compound, space group, system, functional, V/N [Å³ per atom], measured
IrAgCd4Ga2, R3m, -, GGA-PBEsol, 19.3, -
WMoSiN, R3m, at 1.5 GPa, SCAN, 12.1, -
Gd2AuSn4, P-4m2, -, GGA-PBEsol, 25.5, -
ThTc2Si2, I4/mmm, -0.8% biaxial strain in the (001) plane, r2SCAN meta-GGA, 17.7, -
AgSn3, Pm-3m, -, GGA-PBE, 25.5, -
Li2N2S3O3, C2, -, PBE+D3, 13.7, -
SrGaGeH, P3m1, under biaxial strain of -2% in the (10-10) plane, PET-OMat-S+D3(BJ) (machine-learned potential), 18.1, -
WMoGe2Si2, P4mm, +0.5% uniaxial strain along [110], GGA-PBE, 14.6, -
NaAgClI, R3m, at 2 GPa, GGA-PBE, 25.6, -
GeSi5, P3m1, -, GFN1-xTB (tight binding), 22.3, -
Ti3Cu2Al2, I4mm, under biaxial strain of -4.5% in the (001) plane, r2SCAN meta-GGA, 14.2, -
VMnB4, Pmmm, under biaxial strain of +1.2% in the (100) plane, MACE-MPA-0 (machine-learned potential), 7.7, -
TiVCl6, P-31m, +0.8% strain applied along the [0001] axis, PBE+D3(BJ), 23.6, -
beta-tin silicon, I41/amd, -, PET-OMat-S (machine-learned potential), 15.3, Si (Fd-3m): volume 20.02 Å³/atom (diffraction)
Ba2NbSnO6, P4/mmm, -, GGA-PBEsol, 14.6, -
CaAl2Si2, P-3m1, -, GGA-PBEsol, 20.6, volume 21.11 Å³/atom (diffraction)
Ta3SbO10, Amm2, -, GGA-PBE, 17.6, -
AgCu5Sn6, P-3m1, -, GGA-PBEsol, 19.0, -
BaAl4, I4/mmm, -1.5% strain applied along the [001] axis, PET-OMat-S (machine-learned potential), 23.6, -
ZrSi3O8, P3, +0.8% strain applied along the [0001] axis, rigid-ion Morse (force field), 19.0, -
GaAl6NAs6, Imm2, -, GGA-PBE, 21.1, -
CdI2-type hafnium diselenide, -, -, optB88-vdW, 25.7, -
Sb4NI, P3m1, -, rev-vdW-DF2, 26.2, -
Sr3MgCoO6, R-3c, spins alternating (0001) planes, GGA-PBEsol, 12.6, -